Calculations on CoPt2Ni (Pmmm) (+3% biaxial strain in the (100) plane) with EAM (force field) yield a strain energy per atom of 20.36 meV atom⁻¹ and an avg. in-plane stress (+ = tension) of 8.566 GPa.
Measurements on WSi2 (I4/mmm) find a volume of 13.48 Å³/atom (diffraction). Calculations on hexagonal WSi2 (P6222) with DFT-PBE yield a mean atomic volume of 14 Å³/atom.